Simulation summary

AlPO₄ (I-4), -0.75% equibiaxial strain in (001) by DFT-LDA -> electron band mass 0.56 m_e
CdI2-type VTe₂ by PBE+D3(BJ) -> bare c-axis plasma frequency ωp,c 1.962 eV, (ρλ)_avg over directions 21.43 10⁻¹⁶ Ω m², ab-plane ρ × λ 16.84 10⁻¹⁶ Ω m², c-axis resistivity scaling figure of merit (ρ0λ) 47.22 10⁻¹⁶ Ω m²
VGe₂Sb (P3m1) by PET-OMAD-S (machine-learned potential) (remark: doubtful: it includes the strain energy of another functional's geometry) -> formation energy from the elements 0.31 eV per atom
ZnLi (Pm-3m) by PET-MAD-S 1.6 (machine-learned potential) -> V/N 14.3 Å^3/atom [expt.: ZnLi (Fd-3m): volume = 15.14 Å³/atom (diffraction)]
Hg₂Be₂S₃Se (P3m1) by r2SCAN meta-GGA -> volumetric mass density 5.989 g/cm^3, mean distance to the closest neighbouring atom 2.278 angstrom, a-axis length 3.815 angstrom, unit-cell edge length c 13.07 angstrom, mean distance d_avg of the 4 nearest atoms from the Be site 2.261 angstrom
Pb₂CuTeO₆ (Fm-3m) by DFT (PBEsol) (remark: doubtful: a missing or small moment may come from starting with too little spin, or none) -> density of states within about 0.2 eV of the Fermi energy 0.303 states/eV per atom
inverse perovskite Ba₃PbO, ε_biax = -2.4% in the (001) plane, all other strains zero by B3LYP -> calculated band-gap energy 0.45 eV
fcc In by r²SCAN+D3(BJ) (remark: doubtful: the k-mesh, or the interpolation on it, may be too coarse) -> density of states within about 0.2 eV of the Fermi energy 0.404 states/eV per atom, mean magnitude of the group velocity on the Fermi surface 15.94 10⁵ m/s
Ga₃Al₃As₅Sb (P3m1) by PET-OMat-S (machine-learned potential) (remark: without LO-TO splitting) -> highest Γ-point phonon frequency 357 cm^-1
Hf2Zr3S7Se3 (P3m1), +3% biaxial strain in the (0001) plane, other dimensions held by rev-vdW-DF2 -> directionally averaged hole effective mass (harmonic mean) 0.341 m_e, strain-induced change in total energy 18.66 meV per atom, average in-plane normal stress (+ tensile, − compressive) 4.176 GPa
KLaTi₂O₆ (Amm2) by DFT-LDA -> calculated minimum direct band gap 2.006 eV
gray tin (Sn) by DFT-LDA -> G_VRH 27.72 GPa, modulus of elasticity (Hill average) 69.16 GPa, elastic constant C11 72.23 GPa, elastic constant C12 32.38 GPa, elastic constant C44 34.58 GPa, Hill-averaged Poisson ratio 0.248 [expt.: C11 = 69 GPa (cubic, single crystal), C12 = 29.3 GPa (inelastic neutron scattering), C44 = 36.2 GPa (gray tin, 300 K); Sn (I41/amd): shear modulus = 19 GPa (single crystal), Young's modulus = 55 GPa (298 K), Poisson's ratio = 0.36]
TiMoS₃Se (P3m1) by r²SCAN+rVV10 (remark: doubtful: it includes the strain energy of another functional's geometry) -> formation energy from the elements -1.13 eV per atom
Na₁₂In₂CuAgO₈ (Amm2) by MACE-MPA-0 (machine-learned potential) -> bulk modulus B0 35 GPa
wurtzite GaP by DFT (PBE) (remark: without LO-TO splitting) -> highest Γ-point phonon frequency 354 cm^-1 [expt.: GaP (F-43m): highest zone-centre phonon = 364.8 cm⁻¹ (far-infrared ellipsometry)]
MnAu₂ (I4/mmm) by DFT-LDA (remark: doubtful: it includes the strain energy of another functional's geometry) -> formation energy from the elements 0.14 eV per atom